First-principles data

We ran PET-OMat-S (machine-learned potential) on Cs2CuInBr6 (cesium copper indium bromide) (space group I4/mmm, tetragonal) (-0.75% (110) biaxial strain) and found that its volume is 34.9 Å^3/atom.
We ran MACE-MPA-0 (machine-learned potential) on Zr2Mo5CrN8 (zirconium molybdenum chromium nitride) (space group P2/m, monoclinic) (under an applied pressure of 3 GPa) and found that its volume is 10.4 Å^3/atom.
Experimentally, ZrB2 (P6/mmm) has a volume of 10.18 Å³/atom (diffraction). We ran DFT (r2SCAN) on AlB2-type zirconium diboride and found that its volume is 10.3 Å^3/atom.
We ran hybrid DFT (HSE06) on ScPbPI2 (space group P-6m2) and found that its calculated minimum direct band gap is 1.553 eV.